With PBE+D3(BJ), we obtain for Li2Ga2SSe3 (P3m1) (remark: without LO-TO splitting) a maximum zone-center phonon frequency (no LO-TO splitting) of 442 cm-1.
With PET-OMAD-S+D3(BJ) (machine-learned potential), we obtain for GeSn₂N₄ (P2₁/m, monoclinic) (remark: without LO-TO splitting) a maximum zone-center phonon frequency (no LO-TO splitting) of 843 cm-1.
With SevenNet-l3i5+D3(BJ) (machine-learned potential), we obtain for Mg₂TiSiO₆ (R3, rhombohedral) (remark: without LO-TO splitting) a maximum zone-center phonon frequency (no LO-TO splitting) of 725 cm-1.
Calculations on lead strontium platinum oxide (PbSrPt₂O₆) (P6̄m2, hexagonal) with MACE-MPA-0 (machine-learned potential) (remark: without LO-TO splitting) yield a maximum zone-center phonon frequency (no LO-TO splitting) of 598 cm-1.
With PET-OMat-S (machine-learned potential), we obtain for In2Ga2AlSb5 (R3m) (remark: without LO-TO splitting) a maximum zone-center phonon frequency (no LO-TO splitting) of 302 cm-1.
Calculations on α-Zr (P63/mmc) with PBE (remark: without LO-TO splitting) yield a maximum zone-center phonon frequency (no LO-TO splitting) of 146 cm-1.
Calculations on Zn₃SSe₂ (I4̄m2, tetragonal) with PBE (remark: without LO-TO splitting) yield a maximum zone-center phonon frequency (no LO-TO splitting) of 294 cm-1.
Calculations on scandium indium oxide (ScInO₃) (R32, rhombohedral) with SevenNet-l3i5 (machine-learned potential) (remark: without LO-TO splitting) yield a maximum zone-center phonon frequency (no LO-TO splitting) of 588 cm-1.
Calculations on CdHgPCl (Pmm2, orthorhombic) (ε_biax = +2.4% in the (010) plane) with PBE (remark: without LO-TO splitting) yield a maximum zone-center phonon frequency (no LO-TO splitting) of 363 cm-1.
Calculations on AlPO₄ (I4̄, tetragonal) (ε_biax = -2.25% in the (001) plane) with LDA (remark: without LO-TO splitting) yield a maximum zone-center phonon frequency (no LO-TO splitting) of 1085 cm-1.
Calculations on β-MgCl2 (P-3m1) (+1.5% biaxial strain in the (0001) plane) with PBEsol+D3(BJ) (remark: without LO-TO splitting) yield a maximum zone-center phonon frequency (no LO-TO splitting) of 361 cm-1.
Calculations on RbO₄Cl (F4̄3m, cubic) with PBE (remark: without LO-TO splitting) yield a maximum zone-center phonon frequency (no LO-TO splitting) of 1015 cm-1.
Calculations on neodymium zinc oxide (Nd₂ZnO₄) (I4/mmm, tetragonal) with SevenNet-0 (machine-learned potential) (remark: without LO-TO splitting) yield a maximum zone-center phonon frequency (no LO-TO splitting) of 471 cm-1.
With MACE-MPA-0 (machine-learned potential), we obtain for marcasite-type OsAs₂ (remark: without LO-TO splitting) a maximum zone-center phonon frequency (no LO-TO splitting) of 297 cm-1.
Calculations on tungsten molybdenum nitride (WMo₂N₃) (P6₃/mmc, hexagonal) with PET-OMat-S (machine-learned potential) (remark: without LO-TO splitting) yield a maximum zone-center phonon frequency (no LO-TO splitting) of 568 cm-1.
With SevenNet-l3i5 (machine-learned potential), we obtain for Sr2MgB2Se6 (C2/m) (remark: without LO-TO splitting) a maximum zone-center phonon frequency (no LO-TO splitting) of 759 cm-1.
Calculations on B27 TiSi (under uniaxial strain of +3% in the [010] direction) with r2SCAN (remark: without LO-TO splitting) yield a maximum zone-center phonon frequency (no LO-TO splitting) of 440 cm-1.
Calculations on cadmium lead selenide (Cd₅PbSe₆) (P3̄m1, trigonal) with PET-OMAD-S (machine-learned potential) (remark: without LO-TO splitting) yield a maximum zone-center phonon frequency (no LO-TO splitting) of 157 cm-1.
With PET-MAD-S 1.6 (machine-learned potential), we obtain for β-Sn3N4 (P63/m) (+3% biaxial strain in the (0001) plane) (remark: without LO-TO splitting) a maximum zone-center phonon frequency (no LO-TO splitting) of 717 cm-1.
Calculations on tetragonal LaC₂ with PBE (remark: without LO-TO splitting) yield a maximum zone-center phonon frequency (no LO-TO splitting) of 1649 cm-1.
With LDA, we obtain for hexagonal Na₃Bi (P6₃/mmc, hexagonal) (remark: without LO-TO splitting) a maximum zone-center phonon frequency (no LO-TO splitting) of 193 cm-1.
Calculations on SnGeSeTe (Pmm2) (+1.5% biaxial strain in the (001) plane) with LDA (remark: without LO-TO splitting) yield a maximum zone-center phonon frequency (no LO-TO splitting) of 159 cm-1.
With PBEsol, we obtain for lanthanum boride (LaB₂) (P6/mmm, hexagonal) (ε_biax = -1.5% in the (112̄0) plane) (remark: without LO-TO splitting) a maximum zone-center phonon frequency (no LO-TO splitting) of 621 cm-1.
With PBE, we obtain for wurtzite GaN (P6₃mc, hexagonal) (+1.5% biaxial strain parallel to (0001), zero out-of-plane strain) (remark: without LO-TO splitting) a maximum zone-center phonon frequency (no LO-TO splitting) of 637 cm-1. When unstrained GaN (P63mc) is measured, the highest zone-centre phonon is 692 cm⁻¹ (300 K, inelastic x-ray scattering).
With PBEsol, we obtain for GeSi₂ (I4̄m2, tetragonal) (ε_biax = +1% in the (001) plane) (remark: without LO-TO splitting) a maximum zone-center phonon frequency (no LO-TO splitting) of 471 cm-1.
With vdW-DF-C09, we obtain for calcium titanium tin oxide (Ca₂TiSnO₆) (Fm3̄m, cubic) (remark: without LO-TO splitting) a maximum zone-center phonon frequency (no LO-TO splitting) of 878 cm-1.
With PBEsol, we obtain for ruthenium germanide (RuGe) (Pm3̄m, cubic) (remark: without LO-TO splitting) a maximum zone-center phonon frequency (no LO-TO splitting) of 171 cm-1.
Calculations on a sheet of MoSe2 (+1% uniaxial strain along a shortest lattice vector) with PET-MAD-S 1.6 (machine-learned potential) (remark: without LO-TO splitting) yield a maximum zone-center phonon frequency (no LO-TO splitting) of 349 cm-1.
With AM05, we obtain for the Ir-In compound Ir₃In (Pm3̄m, cubic) (remark: without LO-TO splitting) a maximum zone-center phonon frequency (no LO-TO splitting) of 207 cm-1.
With PBE, we obtain for ZrSiS (P4/nmm, tetragonal) (under uniaxial strain of +1.6% in the [100] direction) (remark: doubtful: differences from other cells or methods may come from unequal k-meshes, smearings or other settings; without LO-TO splitting) a maximum zone-center phonon frequency (no LO-TO splitting) of 332 cm-1. In the lab, unstrained ZrSiS (tetragonal PbFCl-type, P4/nmm) shows a highest zone-centre phonon of 347 cm⁻¹ (single crystal, 300 K, Raman spectroscopy).
Calculations on In₂TeS (R3̄m, rhombohedral) with PET-OMat-S (machine-learned potential) (remark: without LO-TO splitting) yield a maximum zone-center phonon frequency (no LO-TO splitting) of 118 cm-1.
Calculations on Li₂TaSbO₆ (R3̄, rhombohedral) with AM05 (remark: without LO-TO splitting) yield a maximum zone-center phonon frequency (no LO-TO splitting) of 822 cm-1.